DFT results

According to PET-OMAD-S (machine-learned potential), cubic HgPd (space group No. 198) has a volume per atom of 17.5 Å^3/atom. Measurements on HgPd (P4/mmm) find a volume of 16.95 Å³/atom (diffraction).
At the GGA-PBE level, CuPt-ordered GaAlAs2 (space group R3m) (at 0.5 GPa) shows a volume per atom of 23.5 Å^3/atom.
At the vdW-DF level, tetragonal ordered SrHf₀.₅Zr₀.₅O₃ (space group No. 87) shows a volume per atom of 14.5 Å^3/atom.
At the r²SCAN+D3(BJ)-ATM level, CsCl-type LaMg (biaxial ε∥ = -1%, (001) plane) shows a volume per atom of 30.5 Å^3/atom. As measured, unstrained LaMg (Pm-3m) has a volume of 31.29 Å³/atom (diffraction).
According to GFN1-xTB (tight binding), willemite-II Si3N4 (space group I-43d) (+3% biaxial strain in the (001) plane) has a volume per atom of 10.7 Å^3/atom. Experimentally, unstrained Si3N4 (P63/m) has a volume of 10.40 Å³/atom (295 K, diffraction).
According to r²SCAN, V3NbC4 (space group Cmmm) has a volume per atom of 9.6 Å^3/atom.
At the GGA-PBEsol level, ilmenite-type SnMnO₃ (space group No. 148) shows a volume per atom of 12.0 Å^3/atom. Experimentally, it has a volume of 12.02 Å³/atom (diffraction).
According to LDA, cubic Au (space group No. 229) has a volume per atom of 16.9 Å^3/atom. Measurements on Au (Fm-3m) find a volume of 16.88 Å³/atom (293 K, diffraction).
At the GGA-PBE level, trigonal ordered Mg₀.₅Zn₀.₅O (space group No. 156) (biaxial ε∥ = +0.8%, (0001) plane) shows a volume per atom of 12.4 Å^3/atom.
At the GGA-PBEsol level, In4N2PSb (space group Cm) (+1% biaxial strain in the (001) plane) shows a volume per atom of 22.0 Å^3/atom.
At the LDA level, CuGaS2 (space group P3m1) shows a volume per atom of 18.1 Å^3/atom. In the lab, CuGaS2 (I-42d) shows a volume of 18.72 Å³/atom (diffraction).
At the LDA level, cubic Co₂Mn (space group No. 227) shows a volume per atom of 11.0 Å^3/atom.
At the GGA-PBE level, Hg2BiCl (space group R3m) shows a volume per atom of 38.3 Å^3/atom.
At the r²SCAN level, trigonal ordered Ge₀.₂₅Si₀.₇₅O₂ (space group No. 143) (biaxial ε∥ = -1.5%, (0001) plane) shows a volume per atom of 15.7 Å^3/atom.
At the PET-OMat-S (machine-learned potential) level, WSiC2 (space group P3m1) shows a volume per atom of 11.7 Å^3/atom.
At the PET-OMat-S (machine-learned potential) level, trigonal ordered In₀.₅Ga₀.₅P₀.₅As₀.₅ (space group No. 156) (-3% strain applied along the [0001] axis) shows a volume per atom of 24.7 Å^3/atom.
According to PBEsol+D3, 3R-InCuO₂ (biaxial ε∥ = +1.6%, (11-20) plane) has a volume per atom of 13.9 Å^3/atom. In experiments on unstrained InCuO2 (R-3m), the volume is 13.60 Å³/atom (diffraction).
At the GGA-PBEsol level, CuMg4As3 (space group P-6m2) (at 2 GPa) shows a volume per atom of 20.2 Å^3/atom.
At the GGA-PBE level, trigonal ordered CdSe₀.₅Te₀.₅ (space group No. 156) shows a volume per atom of 33.1 Å^3/atom.
At the GFN1-xTB (tight binding) level, tetragonal AlIn₅N₆ (space group No. 115) (biaxial ε∥ = +2.25%, (001) plane) shows a volume per atom of 16.7 Å^3/atom.
According to LDA, tetragonal Pb₃MgO₄ (space group No. 99) has a volume per atom of 17.5 Å^3/atom.
According to GGA-PBE, Gd3AlC (space group Pm-3m) (+1% biaxial strain in the (001) plane) has a volume per atom of 24.4 Å^3/atom.
According to GGA-PBEsol, tetragonal Co₂RhTa (space group No. 123) has a volume per atom of 12.6 Å^3/atom.
At the GGA-PBEsol level, orthorhombic NbFeO₄ (space group No. 65) shows a volume per atom of 10.9 Å^3/atom. In the lab, NbFeO4 (P2/c) shows a volume of 10.82 Å³/atom (diffraction).
According to GGA-PBE, monoclinic Ni₃RuSi₄ (space group No. 6) has a volume per atom of 12.6 Å^3/atom.
At the LDA level, cubic GaP shows a volume per atom of 19.9 Å^3/atom. Experimentally, it has a volume of 20.24 Å³/atom (diffraction).
At the PBE+D3(BJ) level, rock salt NaBr (space group No. 225) (biaxial ε∥ = -1.2%, (001) plane) shows a volume per atom of 25.1 Å^3/atom. In the lab, unstrained NaBr (Fm-3m) shows a volume of 26.64 Å³/atom (diffraction).
According to LDA, monoclinic ordered Hf₀.₅Zr₀.₅Cl₄ (space group No. 3) has a volume per atom of 24.3 Å^3/atom.
At the r²SCAN level, SnSb (space group F-43m) shows a volume per atom of 39.9 Å^3/atom. In the lab, SnSb (Fm-3m) shows a volume of 28.79 Å³/atom (diffraction).
At the SevenNet-0 (machine-learned potential) level, L12 Pd₃Mn shows a volume per atom of 15.2 Å^3/atom. When Pd3Mn (I4/mmm) is measured, the volume is 14.83 Å³/atom (diffraction).
At the GGA-PBEsol level, hcp Sc (at a pressure of 6 GPa) shows a volume per atom of 21.6 Å^3/atom. Experiment gives Sc (P63/mmc) at ambient pressure a volume of 25.00 Å³/atom (diffraction).
At the MACE-MPA-0 (machine-learned potential) level, SnGe2SiO8 (space group C2/m) (-1.5% biaxial strain in the (001) plane) shows a volume per atom of 9.8 Å^3/atom.